Calculated properties

A two-dimensional (2D) nanosheet of tin selenide (biaxially strained in plane by +3%) was studied in r²SCAN (remark: doubtful: it relaxed to a cell whose proportions differ from the given one's by over 8%), where its E_vac − E_CBM equals 3.32 eV. trigonal ordered W₀.₅Mo₀.₅N (P3̄m1, no. 164) (ε = +3% along [0001], all other strain components zero) was studied in GGA-PBE, where its density of states within about 0.2 eV of the Fermi energy equals 0.492 states/eV per atom, its mean Fermi speed equals 6.831 10⁵ m/s, its energy relative to the unstrained structure equals 20.71 meV atom⁻¹ and its σ (uniaxial, tension positive) equals 21.79 GPa. orthorhombic niobium pentoxide (Cmmm, no. 65) (+1.2% axial strain in the [100] direction) was studied in WC, where its energy relative to the unstrained structure equals 1.459 meV atom⁻¹ and its σ (uniaxial, tension positive) equals 2.742 GPa. Within LDA, tetragonal Ag₂GaVTe₄ (I4̄, no. 82) (ε = +3% along [001], all other strain components zero) is found to have an average nearest-neighbor distance of 2.637 angstrom, a shortest V nearest-neighbour distance of 2.596 angstrom and a longest V–neighbour distance in the first coordination sphere of 2.596 angstrom. Sc5Al2N7 (R-3m) (+1.5% biaxial strain in the (0001) plane) was studied in GGA-PBE, where its lattice constant a equals 3.161 angstrom, its cell parameter along the c axis equals 53.04 angstrom, its crystallographic density D_x equals 4.090 g/cm3, its average nearest-neighbor distance equals 2.211 angstrom, its shortest N nearest-neighbour distance equals 2.143 angstrom and its longest N–neighbour distance in the first coordination sphere equals 2.248 angstrom. tetragonal ordered BaZr₀.₅Ti₀.₅O₃ (P4/mmm, no. 123) was studied in MACE-MPA-0 (machine-learned potential) (remark: without LO-TO splitting), where its highest phonon wavenumber at q = 0 (without LO–TO splitting) equals 709 cm⁻¹. Within PBE+D3(BJ), monoclinic TaPtS₄ (P2/m, no. 10) is found to have an E_f of -0.68 eV per atom. As measured, Al2O3 (hR10, R-3c) at ambient pressure has a band gap of 8.7 eV (ceramic, >99% purity). Within PBE+D3(BJ), rhombohedral alumina (R3m, no. 160) (pressurized to 7.5 GPa) is found to have a theoretical electronic band gap of 4.47 eV. Experiment gives In (I4/mmm) a volume of 26.02 Å³/atom (diffraction). rhombohedral indium (R3̄m, no. 166) was studied in GGA-PBEsol, where its volume equals 26.0 Å3/atom. Within GGA-PBE, rocksalt indium nitride (Fm3̄m, no. 225) (+0.8% axial strain in the [001] direction) (remark: doubtful) is found to have a density of states within about 0.2 eV of the Fermi energy of 0.017 states/eV per atom. Within r²SCAN, monoclinic VW₃Ge₂Si₆ (Cm, no. 8) is found to have a theoretical electronic band gap of 0.00 eV. tetragonal ordered Sn₀.₅Si₀.₅O₂ (I4̄m2, no. 119) was studied in GGA-PBE, where its CBM effective mass equals 0.28 m₀. Within MACE-MPA-0 (machine-learned potential), tetragonal BaSr₂Sn₃O₉ (P4/mmm, no. 123) (+3% (001) biaxial strain) is found to have a volume of 14.8 Å3/atom. Within GGA-PBEsol, tetragonal In₃AsSb₂ (I4̄m2, no. 119) (+2.25% biaxial strain parallel to (001), zero out-of-plane strain) (remark: without LO-TO splitting) is found to have a highest phonon wavenumber at q = 0 (without LO–TO splitting) of 183 cm⁻¹. Pt6ZnIn (P4/mmm) was studied in GGA-PBE, where its crystallographic density D_x equals 17.65 g/cm3, its average nearest-neighbor distance equals 2.791 angstrom, its lattice constant a equals 5.660 angstrom, its cell parameter along the c axis equals 3.967 angstrom and its average distance from the In site to its 12 nearest neighbors equals 2.842 angstrom. trigonal In₃P₂As (P3m1, no. 156) was studied in r²SCAN, where its volume equals 26.6 Å3/atom.